Simulation summary

When rocksalt indium(III) arsenide (-0.8% biaxial strain in the (111) plane) is calculated with SevenNet-l3i5 (machine-learned potential) (remark: without LO-TO splitting), the highest zone-center phonon is 60 cm-1. Experimentally, unstrained InAs (F-43m) has a highest zone-centre phonon of 214.8 cm⁻¹.